DFT results

Within mBJ, Zn3Cd2S5 (R3m, no. 160) (-3% (11-20) biaxial strain, out-of-plane dimension fixed) is found to have a calculated bandgap of 3.07 eV. Within r2SCAN+D3(BJ)-ATM, TlZnLa (P63/mmc, no. 194) is found to have an average volume per atom of 25.8 Å^3/atom. Within PET-OMAD-S (machine-learned potential), AlGa3As4 (Pmm2, no. 25) is found to have a lowest ω_opt(Γ) (< 0 if imaginary) of 66.36 cm⁻¹. Within vdW-DF-cx, MoP (molybdenum monophosphide) (P-6m2, no. 187) ((10-10) biaxial strain, ε = -2%) is found to have a lowest ω_opt(Γ) (< 0 if imaginary) of 426.3 cm⁻¹. MnLaKO3 (C2/m, no. 12) was studied in PBE+U, where its cell parameter a equals 13.91 Å, its length of lattice vector b equals 4.041 Å, its cell length c equals 7.388 Å and its conventional unit cell angle β equals 104.2 deg. Within SevenNet-l3i5+D3(BJ) (machine-learned potential), ZrGeSi2O8 (Imm2, no. 44) is found to have a lowest ω_opt(Γ) (< 0 if imaginary) of -220.4 cm⁻¹. When unstrained ZnS (phase not stated) is measured, the electronic permittivity is 5.2 and the refractive index is 2.356 (Ag-activated). wurtzite ZnS (P63mc) (+3% uniaxial strain along [1-100]) was studied in PBE, where its lowest ω_opt(Γ) (< 0 if imaginary) equals 67.64 cm⁻¹, its orientationally averaged electronic relative permittivity ε_r,∞ equals 5.865 and its long-wavelength refractive index n_∞ averaged over polarisation directions equals 2.422. ZrHf3O8 (I-42m, no. 121) ((001) biaxial strain, ε = +2%) was studied in PBE (remark: doubtful), where its directional harmonic mean hole mass ⟨1/m_h*⟩⁻¹ equals 1.422 m_e. Ga4TiSr (P6/mmm, no. 191) was studied in r2SCAN, where its average DOS within approximately ±0.2 eV of the Fermi level equals 0.584 states/eV per atom. T2-Al2MgC2 ((0001) biaxial strain, ε = +2.4%) was studied in GLLB-SC, where its effective mass of electrons equals 0.39 m_e. Within PBE, an isolated sheet of TiHfS2Se2 (+2.4% uniaxial strain along the shortest lattice vector, other dimensions fixed) is found to have a ΔE vs. the undeformed cell of 4.067 meV/atom and a uniaxial stress (tension positive) of 1.591 N/m. Within PBE+D3(BJ), a sheet of Bi2Te2Se (+1% biaxial strain in its plane) (remark: doubtful) is found to have an ionization potential of 5.97 eV. O1-nickel(IV) oxide ((0001) biaxial strain, ε = -1.5%) was studied in GW (G0W0@PBE), where its calculated direct gap E_g,dir equals 1.833 eV. ZrHfN2 (P4/mmm, no. 123) (67% unlike-species pairs, P4/mmm ordering) was studied in PW91 (remark: doubtful: it includes the strain energy of another functional's geometry), where its configurational energy (P4mm ordering taken as zero) equals 2.916 meV/atom. Within PBEsol, Mg4CdSSe4 (Imm2, no. 44) (remark: without LO-TO splitting) is found to have a top zone-centre optical mode of 341 cm⁻¹. SnFeBa2O6 (P4/mmm, no. 123) (-0.75% axial strain in the [001] direction) was studied in PBEsol, where its magnetic moment per atom equals 0.36 μB/atom. α-LiH2N ([001], [110] shear strain component = +2.25%) was studied in PET-OMAD-S (machine-learned potential), where its ΔE vs. the undeformed cell equals 0.141 meV/atom and its shearing stress equals 0.298 GPa. Within PBEsol, TaZr (P-3m1, no. 164) is found to have an average DOS within approximately ±0.2 eV of the Fermi level of 1.499 states/eV per atom and a ⟨v_F⟩ of 2.954 10⁵ m/s. Pt4GeSi (Pmmn, no. 59) was studied in MACE-MPA-0 (machine-learned potential) (remark: doubtful: it relaxed to a cell whose proportions differ from the given one's by over 8%), where its average volume per atom equals 15.4 Å^3/atom. InGaSb2 (P3m1) (-2% uniaxial strain along [11-20]) was studied in PBEsol, where its average volume per atom equals 31.3 Å^3/atom. Cr6K2O13 (C2/m, no. 12) was studied in PBE+U, where its formation energy equals -2.00 eV per atom. Within PET-OMat-S (machine-learned potential), GeSi4C5 (R3m, no. 160) (remark: without LO-TO splitting) is found to have a top zone-centre optical mode of 901 cm⁻¹. Within r2SCAN+D3(BJ), In2PAs (P3m1, no. 156) (remark: doubtful: it includes the strain energy of another functional's geometry) is found to have a formation energy of -0.35 eV per atom. Al2GaSb3 (P3m1, no. 156) was studied in PBE (remark: without LO-TO splitting), where its top zone-centre optical mode equals 316 cm⁻¹. Within PBE+U, Zn4Mn3MgO8 (Cm, no. 8) is found to have a maximum site-projected spin moment of 4.550 Bohr magnetons. BaSO3 (barium sulphite) (P21/m, no. 11) was studied in PBEsol, where its lowest ω_opt(Γ) (< 0 if imaginary) equals 76.89 cm⁻¹. When Au5Rb (P6/mmm) is measured, the volume is 21.29 Å³/atom (diffraction). Au5Rb (P6/mmm, no. 191) was studied in LDA, where its average volume per atom equals 20.6 Å^3/atom. Within PBE, BaLaGaO4 (I4mm) (+1.5% uniaxial strain along [001]) is found to have a calculated bandgap of 3.11 eV. fluorite-type cobalt disilicide (Fm-3m, no. 225) ((001) biaxial strain, ε = -3%) was studied in r2SCAN, where its average DOS within approximately ±0.2 eV of the Fermi level equals 0.324 states/eV per atom, its ⟨v_F⟩ equals 7.657 10⁵ m/s, its ΔE vs. the undeformed cell equals 16.94 meV/atom and its mean in-plane stress σ_∥ (positive = tensile) equals -7.114 GPa. Hg3Cd2Se2Te3 (Imm2, no. 44) ((001) biaxial strain, ε = -1.5%) was studied in PET-OMat-S (machine-learned potential), where its average volume per atom equals 33.8 Å^3/atom. NbTaP2 (R-3m, no. 166) was studied in PBEsol (remark: doubtful), where its ⟨v_F⟩ equals 5.967 10⁵ m/s. Within PBE+U, Mn3LuLiO8 (P3m1, no. 156) is found to have an average volume per atom of 10.8 Å^3/atom.